Task: estimate the r²SCANh result for PdCdO2 (Pmna, no. 53).
Answer: mean atomic volume 13.9 Å3/atom

Task: estimate the GGA-PBE result for Ta3Ni4Si4 (Immm).
Answer: mean atomic volume 13.3 Å3/atom

Q: What does HSE06 give for barium cuprate (Cmcm, no. 63)?
A: The mean atomic volume is 16.3 Å3/atom.

Q: What does r²SCAN give for Nb7B4C4 (Immm, no. 71)?
A: The mean atomic volume is 10.9 Å3/atom.
In the lab, Nb7B4C4 (Immm) shows a volume of 10.91 Å³/atom (diffraction).